Computed values

hexagonal lithium phosphide (P6₃/mmc) by GGA-PBEsol => volume 14.6 Å³ per atom [experimental value: volume 14.63 Å³/atom (167 K, diffraction)]
BaFe2PAs (I4mm), -0.75% uniaxial strain along [100] by HSE => volume 18.2 Å³ per atom
CaCu2SiS4 (I-42m) by r2SCANh => volume 19.6 Å³ per atom
NaAgC₂ (P4/mmm) by vdW-DF2 => volume 19.5 Å³ per atom
CdAg₂TiS₄ (I4̄) by r²SCAN => volume 23.3 Å³ per atom
pyrochlore-type scandium disilicate, 2 GPa by GGA-PBEsol => volume 9.0 Å³ per atom [experimental value: Sc2Si2O7 (C2/m) at ambient pressure: volume 11.47 Å³/atom (diffraction)]
MgAg₂SnS₄ (I4̄2m) by LDA => volume 22.5 Å³ per atom
AgCuGa₄ (P4/mmm) by BEEF-vdW => volume 19.3 Å³ per atom
SnSi₅Ge₄ (Imm2) by HSE12 => volume 22.3 Å³ per atom
Pb3Si5Ge8 (R3m) by r²SCAN => volume 24.9 Å³ per atom
HfZrTi₂S₈ (P3m1) by rVV10 => volume 21.3 Å³ per atom
PtCu2 (P-3m1) by r2SCAN+rVV10+SOC => volume 12.8 Å³ per atom
γ-SrRh₂As₂, uniaxial strain ε = +1.2% along [001] by r²SCAN => volume 20.0 Å³ per atom
AlB2-type MnB2 (P6/mmm) by optB88-vdW => volume 7.7 Å³ per atom [experimental value: volume 7.92 Å³/atom (diffraction)]
strontium thioaluminate (I422), under biaxial strain of +1.6% in the (110) plane by GGA-PBEsol => volume 23.2 Å³ per atom
Mo₂CP (P6₃/mmc) by GGA-PBEsol => volume 12.3 Å³ per atom
Ti₂Ru₃PtAl₂ (P4/mmm) by HSE => volume 13.9 Å³ per atom
alpha-quartz silica (P3₂21), 8 GPa by Vashishta (force field) => volume 10.7 Å³ per atom [experimental value: SiO2 (P3121) at ambient pressure: volume 12.58 Å³/atom (diffraction)]
LaYGaSn (Amm2) by LDA => volume 26.4 Å³ per atom
zinc-blende gallium antimonide (F4̄3m) by r2SCAN+D3(BJ)-ATM => volume 28.5 Å³ per atom
Cs₃RbAu₂P₂ (Pm) by optB88-vdW => volume 33.3 Å³ per atom
AlSe (Pnnm) by HSE => volume 26.7 Å³ per atom
Cu2ZnSiSTe3 (Cm) by rMS-RPBEl => volume 24.3 Å³ per atom
fluorite-type PtSn₂ by HISS+SOC => volume 22.0 Å³ per atom [experimental value: volume 22.25 Å³/atom (diffraction)]